Calculations on K<sub>2</sub>NiSe<sub>2</sub> (Immm) with r2SCAN+rVV10 yield a hole eff. mass (a direction) of 1.3 m₀, a b-axis hole mass m<sub>h</sub>,b of 3.8 m₀ and a hole effective mass along [001] of 22 m₀.
With r2SCAN, we obtain for Ti<sub>6</sub>GaP<sub>2</sub> (P-62m) a first-neighbor distance r(Ti–Ga) of 2.49 angstrom and a first-neighbor distance r(Ti–P) of 2.52 angstrom.
With r2SCAN, we obtain for Nb<sub>12</sub>IrGa<sub>3</sub> (Pmmm) a D(E<sub>F</sub>) with spin-orbit interaction of 0.97 per eV per atom.
With r2SCAN, we obtain for YPt<sub>2</sub>In<sub>5</sub> (Immm) a R(450 nm) of 62 %, a R(550 nm) of 64 %, a R(633 nm) of 62 % and a R(650 nm) of 62 %.
Calculations on SrCd<sub>2</sub>Ge<sub>2</sub> (I4/mmm) with r2SCAN yield a modulus of rigidity of 16.8 GPa, an E-modulus of 45.7 GPa, a negative ratio of transverse to axial strain of 0.36, a theoretical density of 6.35 g/cm^3, a hydrostatic bulk modulus of 54.3 GPa and a universal anisotropy index A^U of 1.4. In the lab, SrCd2Ge2 (I4/mmm) shows a density of 6.28 g/cm³ (ThCr2Si2 type, X-ray density, X-ray diffraction).
With r2SCAN, we obtain for RuO(SO<sub>4</sub>) (C2/c) a maximum spin moment within an atomic sphere of 0.60 μB.
With r2SCAN+rVV10, we obtain for PaO<sub>2</sub>Br (Cmcm) an avg. Bader charge (Pa) of 2.95 e, an avg. Bader charge (O) of -1.18 e and an avg. Bader charge (Br) of -0.59 e.
Calculations on Rb<sub>3</sub>Re<sub>2</sub>NCl<sub>10</sub> (I4/mmm) with r2SCAN+rVV10 yield a mean Bader atomic volume of rubidium of 26.8 Å3, a mean Bader atomic volume of rhenium of 12.4 Å3, a mean Bader atomic volume of nitrogen of 13.9 Å3 and a mean Bader atomic volume of chlorine of 30.1 Å3.
Calculations on Mg<sub>30</sub>NiMnO<sub>32</sub> (P4/mmm) with r2SCAN yield a mean-field critical temperature of 216 K, a Weiss temperature θ<sub>W</sub> of -137 K and a spin-wave bandwidth of 61 meV.
With r2SCAN, we obtain for La<sub>2</sub>Si<sub>3</sub> (P-1) an avg. Bader charge (La) of 1.40 e and an avg. Bader charge (Si) of -0.93 e.
With r2SCAN, we obtain for Pt3CuSn (C2/c) a mean atomic volume of 15.6 Å³ per atom.
With r2SCAN, we obtain for Ba2PdPt (P21/m) an incompressibility of 39 GPa.
With r2SCAN, we obtain for Ba<sub>2</sub>RhPdZn<sub>6</sub> (Fm-3m) a highest pure quadrupole resonance frequency of zinc of 11.4 MHz.
With r2SCAN+rVV10, we obtain for YSeCl (Pmmn) an yttrium electric field gradient (V<sub>zz</sub>) of -2.39 ×10²¹ V/m², an electric field gradient asymmetry η at the yttrium nucleus of 0.18, a selenium electric field gradient (V<sub>zz</sub>) of 2.35 ×10²¹ V/m², an electric field gradient asymmetry η at the selenium nucleus of 0.52, a chlorine electric field gradient (V<sub>zz</sub>) of -3.85 ×10²¹ V/m² and an electric field gradient asymmetry η at the chlorine nucleus of 0.66.
Calculations on ScCoAs (P-62m) with r2SCAN yield a ρλ along the worst axis of 73.9 ×10⁻¹⁶ Ω m².
With r2SCAN, we obtain for Pd4Si (Fdd2) a color coordinate L* of 79, an a* coordinate in CIELAB color space of 0.00, a colour coordinate b* of 4 and a CIE 1976 a,b chroma of 4.
With r2SCAN, we obtain for CoNiPt (P2<sub>1</sub>/m) a Co spin moment magnitude (with SOC) of 2.08 μB, a Ni spin moment magnitude (with SOC) of 0.91 μB, a Pt spin moment magnitude (with SOC) of 0.35 μB and a total spin moment M<sub>spin</sub> with spin–orbit coupling (SOC) of 3.10 μB per formula unit.
With r2SCAN+rVV10, we obtain for C8H3Cl2CuNO4 (P21/c) a theoretical rate of change of the minimum vertical gap with the natural logarithm of volume of 1.15 eV, a volume scaling exponent of the magnetic moment of 0.00 and a hydrostatic bulk modulus of 14.6 GPa.
Calculations on Ni2PtSn4 (R-3m) with r2SCAN yield a D(E<sub>F</sub>) with spin-orbit interaction of 0.31 per eV per atom.
Calculations on Cs<sub>2</sub>CdNp<sub>2</sub>S<sub>6</sub> (C2/m) with r2SCAN+rVV10 yield an electron effective mass along [010] of 4.6 m₀ and an electron m* (∥ a) of 12 m₀.
With r2SCAN+rVV10, we obtain for C<sub>4</sub>H<sub>14</sub>O<sub>8</sub>P<sub>2</sub>Zn (C2/c) an incompressibility of 20 GPa.
Calculations on PdGeTe (F-43m) with r2SCAN yield a first-neighbor distance r(Pd–Ge) of 2.78 angstrom and a first-neighbor distance r(Pd–Te) of 2.78 angstrom.
Calculations on Sr2CaPd3Pt6 (R-3m) with r2SCAN yield a D(E<sub>F</sub>) with spin-orbit interaction of 0.65 per eV per atom.
Calculations on Sc<sub>11</sub>Pt<sub>4</sub>Au<sub>9</sub> (Cmmm) with r2SCAN yield a mean atomic volume of 18.9 Å³ per atom.
Calculations on Ba<sub>8</sub>Cr<sub>3</sub>N<sub>8</sub> (C2/m) with r2SCAN yield a theoretical band-gap energy of 0.22 eV.
Calculations on Rb<sub>2</sub>MnS<sub>2</sub> (Ibam) with r2SCAN+rVV10 yield a maximum spin moment within an atomic sphere of 4.07 μB.
With r2SCAN, we obtain for Rb<sub>2</sub>K<sub>2</sub>Sb<sub>2</sub>O<sub>5</sub> (Cm) a theoretical E<sub>g</sub>^dir of 3.49 eV and a theoretical electronic band gap E<sub>g</sub> with SOC included of 3.41 eV.
Calculations on La<sub>4</sub>Ag<sub>3</sub>Sb<sub>8</sub> (I-42m) with r2SCAN+rVV10 yield an absorptive part ε<sub>2</sub> of the interband dielectric function averaged from 800 to 2500 nm of 17.
With r2SCAN, we obtain for Ba<sub>2</sub>AgAu<sub>4</sub>Ga<sub>3</sub> (P-4m2) an interband contribution to ε<sub>2</sub> at 0.5 eV of 64, an interband contribution to ε<sub>2</sub> at 0.75 eV of 39, an interband contribution to ε<sub>2</sub> at 1 eV of 32, an interband contribution to ε<sub>2</sub> at 1.25 eV of 26, an interband contribution to ε<sub>2</sub> at 1.5 eV of 24 and an interband contribution to ε<sub>2</sub> at 2 eV of 16.
With r2SCAN, we obtain for Ti<sub>4</sub>GaAl (C2/m) an optical absorption per unit volume of a small spherical particle in water between 400 and 700 nm of 12 μm²/μm³ and an optical absorption per unit volume of a small spherical particle in water between 700 and 1350 nm of 4.6 μm²/μm³.
Calculations on Y<sub>3</sub>AlVS<sub>7</sub> (P6<sub>3</sub>) with r2SCAN yield a separation of the two highest valence bands in the VBM spin channel of 0.26 eV.
Calculations on 1:2 ordered perovskite barium magnesium tantalate with r2SCAN yield a mean atomic volume of 13.7 Å³ per atom. In experiments on it, the volume is 13.65 Å³/atom (diffraction).